Calculated properties

Compound, Symmetry, Theory, Bulk modulus [GPa], experimental value
LaY3Au2, "P4/mmm, No. 123", DFT (PBEsol), 54, -
In5NP2As2, "Cm, No. 8", SevenNet-l3i5 (machine-learned potential), 55, -
ordered CdS0.5Te0.5, "I-42d, No. 122", HSE06 hybrid DFT, 48, -
ordered Cd0.4Zn0.6S0.6Se0.4, "Imm2, No. 44", DFT (PBEsol), 66, -
YVN2, "P63/mmc, No. 194", MACE-MPA-0 (machine-learned potential), 164, -
ordered Zr0.5Ti0.5VN2, "R3m, No. 160", PET-MAD-S 1.6 (machine-learned potential), 259, -
MoInO4, Cmmm, PET-OMat-S (machine-learned potential), 176, -
MnRhAs, "P63mc, No. 186", DFT (PBEsol), 154, MnRhAs (P-62m): bulk modulus = 117.2 GPa (high-pressure X-ray diffraction)
Hf3AlN, "Cmcm, No. 63", PET-OMAD-S (machine-learned potential), 140, Hf3AlN (phase not stated): bulk modulus = 149 GPa (ceramic)
Tl2AlGaSe4, I-42m, r2SCAN+rVV10, 35, -
V4Co2Ni3, "Fmm2, No. 42", PET-OMat-S (machine-learned potential), 206, -
BaCu2In, R-3m, PET-OMat-S (machine-learned potential), 44, -